{"compound": "BaPb3O4", "space_group": "#6", "method": "rSCAN", "hole effective mass mh* harmonically averaged over directions [m_0]": 1.001}
{"compound": "La3LuO6", "space_group": "#148", "method": "B1WC", "theoretical maximum bandgap in the neighbourhood of the Fermi energy [eV]": 5.119, "theoretical occupied-unoccupied gap [eV]": 5.119}
{"compound": "Y2Pt", "space_group": "Pnma", "method": "r2SCAN", "heat of formation [eV/atom]": -1.02}
{"compound": "Cu3Pd3Au6In4", "space_group": "#69", "method": "r2SCAN", "heat of formation [eV/atom]": -0.24}
{"compound": "Tl2VClF5", "space_group": "I4mm", "method": "SCAN+rVV10", "remark": "doubtful: it includes the strain energy of another functional's geometry", "excess enthalpy over a mechanical mixture of Fm-3m Tl2VF6 and Fm-3m Tl2VCl6 [meV per atom]": -1.832}
{"compound": "Ga3TeSeS", "space_group": "#8", "method": "LDA", "conduction-band effective mass [m_0]": 0.13}
{"compound": "thoreaulite (Ta2SnO6)", "method": "HSE06", "cell volume per atom [A^3/atom]": 13.0, "measured": "Ta2SnO6 (Cc): volume = 12.85 Å³/atom (diffraction)"}
{"compound": "Hf6Sn2Ge", "system": "slab cut parallel to the (10-10) plane, around 13 Å in thickness, indices relative to the ordered structure's axes, outermost Sn exchanged for Pb", "method": "HISS", "D(E) averaged from about 0.2 eV below to about 0.2 eV above EF [states/eV per atom]": 0.482}
{"compound": "CdSn5Te6", "space_group": "C2/m", "system": "Sb substituting for Sn (site 1 of 3), 1 in 15", "method": "r2SCAN", "remark": "doubtful", "energy of substitution [eV]": 0.71}
{"compound": "Pb3Ti2SnO9", "space_group": "#25", "system": "v(O)^{×} center (site 3 of 6), 30-atom cell, μi = μi(pure element)", "method": "PBEsol", "energy of formation [eV]": 4.95}
{"compound": "Hf2Ti4In3", "space_group": "C2/m", "system": "(100) surface, 20.7 Å film", "method": "HSE06", "theoretical electronic band gap [eV]": 0.00}
{"compound": "wurtzite-stannite Ag2ZnSiS4", "system": "(010) face, 13.8 Å thick film", "method": "optB88-vdW", "electron affinity [eV]": 3.61}
{"compound": "Cs4CdNi3F12", "space_group": "R-3m", "system": "neutral Cs vacancy (site 1 of 2), 40-atom cell", "method": "r2SCAN+rVV10", "theoretical maximum bandgap in the neighbourhood of the Fermi energy [eV]": 2.684, "theoretical occupied-unoccupied gap [eV]": 0.047}
{"compound": "In5AlAs3Sb3", "space_group": "Pm", "system": "neutral H interstitial, 24-atom cell, from the pure elements", "method": "PET-OMat-S (machine-learned potential)", "energy of formation [eV]": 1.01}
{"compound": "CdGa4Sb4S", "space_group": "#160", "system": "(11-20) face, 8.6 Å thick film", "method": "HSE06", "electron affinity [eV]": 3.66}
{"compound": "LaAgSeTe", "space_group": "#14", "method": "PBEsol", "heat of formation [eV/atom]": -1.22}
{"compound": "WPd12", "space_group": "#204", "method": "PET-MAD-S 1.6 (machine-learned potential)", "cell volume per atom [A^3/atom]": 15.6}
{"compound": "CuIn4", "space_group": "#125", "method": "MACE-MPA-0 (machine-learned potential)", "VRH shear modulus G [GPa]": 6.57, "VRH Young's modulus [GPa]": 18.73, "VRH Poisson's ratio": 0.425, "aggregate compressional wave velocity VP [km s⁻¹]": 2.636, "isotropic aggregate VS [km s⁻¹]": 0.951, "Debye temperature (elastic) [K]": 111.6}
{"compound": "ZnTe", "space_group": "#181", "system": "As(Zn) center, on 1 of 12 sublattice sites", "method": "r2SCAN+rVV10", "net magnetic moment of the simulation cell (spin only) [μ_B]": 1, "largest on-site spin moment [μ_B]": 0.407}
{"compound": "Sr2La2O5", "space_group": "#64", "system": "Ba(La) center, on 1 of 8 sublattice sites", "method": "r2SCAN", "net magnetic moment of the simulation cell (spin only) [μ_B]": 0.909, "largest on-site spin moment [μ_B]": 0.127}
{"compound": "Ti2VMo2", "space_group": "#166", "method": "MACE-MPA-0 (machine-learned potential)", "heat of formation [eV/atom]": -0.07}
{"compound": "Sc2AsSb", "space_group": "#123", "method": "PET-OMat-S (machine-learned potential)", "softest optical mode frequency at q = 0 (negative if unstable) [cm^-1]": 81.18}
{"compound": "Y2NiZn7", "space_group": "P-4m2", "system": "neutral Zn interstitial, 30-atom cell, from the pure elements", "method": "HSE06", "remark": "doubtful: it includes the strain energy of another functional's geometry", "energy of formation [eV]": 0.57}
{"compound": "Cd4HgS3Te2", "space_group": "#8", "system": "(010) face, 4.3 Å thick film", "method": "HSE06", "electron affinity [eV]": 3.37}